DFT results

C14H4S12 in P2_1, no. 4, ε_[100] = -2.4%, uniaxial | HSE06+D3 | mean atomic volume: 16 A^3/atom [measured: unstrained C14H4S12 (P21): volume = 16.21 Å³/atom (210 K, diffraction)]
Y3Sc3AsTe5 in Cm | GGA-PBEsol | mean atomic volume: 26 A^3/atom
A15 Cr3Ge, ε_[111] = -0.5%, uniaxial | MACE-MPA-0 (machine-learned potential) | mean atomic volume: 12 A^3/atom
SrNiCuSi in P63mc, +0.8% uniaxial strain along [11-20] | GGA-PBEsol | mean atomic volume: 19 A^3/atom
AlGa3S4Br4 in Cm, no. 8 | rVV10 | mean atomic volume: 26 A^3/atom
MoIrNi in P2_1/m, no. 11, -1.5% (001) biaxial strain | SevenNet-l3i5 (machine-learned potential) (remark: doubtful: it relaxed to a cell whose proportions differ from the given one's by over 8%) | mean atomic volume: 14 A^3/atom
BeCu3Te4 in P-43m | HSE06 hybrid DFT | mean atomic volume: 24 A^3/atom
CdZn3S4 in I-42m, no. 121 | PET-MAD-S 1.6+D3(BJ) (machine-learned potential) | mean atomic volume: 21 A^3/atom
Zr3IrCoNiAl3 in P-6, no. 174 | GGA-PBEsol | mean atomic volume: 16 A^3/atom
GdLu5N6 in C2/m, no. 12 | SevenNet-l3i5 (machine-learned potential) | mean atomic volume: 14 A^3/atom
InGa3Al3P7 in R3m, no. 160 | DFT-LDA | mean atomic volume: 21 A^3/atom
Ru7Co in Fm-3m | GFN1-xTB (tight binding) | mean atomic volume: 14 A^3/atom
Au2InSn in Pm, no. 6, 100% unlike-species pairs, Pm ordering | r2SCAN meta-GGA | mean atomic volume: 23 A^3/atom
PbSnSSe in Pmm2, no. 25 | DFT-LDA | mean atomic volume: 25 A^3/atom
Pt5Zn in P4/mmm, no. 123 | MS-B86bl | mean atomic volume: 15 A^3/atom
cubic perovskite calcium manganese oxide | GGA-PBEsol (remark: not the ground state) | mean atomic volume: 10 A^3/atom
GdCdAsO in P4/nmm, no. 129, -2.4% (001) biaxial strain | PET-OMat-S (machine-learned potential) | mean atomic volume: 19 A^3/atom
rock-salt aluminium nitride, ε_[110] = -1%, uniaxial | GGA-PBEsol | mean atomic volume: 8 A^3/atom [measured: unstrained AlN (P63mc): volume = 10.43 Å³/atom (diffraction)]
NiAgCu2 in P2/m, no. 10 | GGA-PBEsol | mean atomic volume: 12 A^3/atom
Ag4TeO4S in P2_13, no. 198 | GGA-PBEsol | mean atomic volume: 16 A^3/atom
Ir2HgGa in P4/mmm, no. 123 | GGA-PBEsol | mean atomic volume: 15 A^3/atom
Cs4IrS4 in C2/m, no. 12, ε_[100] = +1.5%, uniaxial | r2SCAN+D3(BJ) (remark: not the ground state) | mean atomic volume: 35 A^3/atom
CaCu3O4 in Pm-3n, no. 223 | r2SCAN meta-GGA | mean atomic volume: 11 A^3/atom
Ni4In2SnSb in Pm, no. 6 | GGA-PBEsol | mean atomic volume: 16 A^3/atom
TiFe4Ir in F-43m, no. 216, ε_[001] = -2.4%, uniaxial | r2SCAN meta-GGA (remark: doubtful) | mean atomic volume: 13 A^3/atom
NbCoGa in P-62m, no. 189 | SevenNet-0 (machine-learned potential) (remark: doubtful: it relaxed to a cell whose proportions differ from the given one's by over 8%) | mean atomic volume: 14 A^3/atom
SrLa2Cu3Ag3 in P-62m, no. 189, ε_[11-20] = -0.8%, uniaxial | r2SCAN meta-GGA | mean atomic volume: 23 A^3/atom
CrPt12 in Im-3, no. 204 | r2SCAN meta-GGA (remark: not the ground state; doubtful) | mean atomic volume: 16 A^3/atom
Cs2K2CdAsP in R3m, no. 160 | PET-OMAD-S (machine-learned potential) | mean atomic volume: 41 A^3/atom
BaAuAgGe2 in I-4m2, no. 119 | SevenNet-0 (machine-learned potential) | mean atomic volume: 24 A^3/atom
W2CoAg in Pmm2, at 4 GPa | EAM (force field) | mean atomic volume: 16 A^3/atom
Ti2TaMoC3 in P-1, no. 2, 80% unlike-species pairs, P-1 ordering | GGA-PBEsol | mean atomic volume: 12 A^3/atom